First-principles data

formula & space group & theory & average volume per atom [Å³ per atom] & experiment \\
\hline
MgIrO4 & P21/c & r²SCAN & 11 & - \\
YSn$_4$Te$_2$ (yttrium tin telluride) & P$\bar{3}$m1 & r²SCAN & 37 & - \\
stillwellite-type BaBAsO$_5$ & - & r²SCAN & 14 & BaBAsO5 (P31): volume 13.54 Å³/atom (diffraction) \\
InAl$_2$P$_3$ (indium aluminum phosphide) & Cmc2$_1$ & r2SCAN+rVV10 & 22 & - \\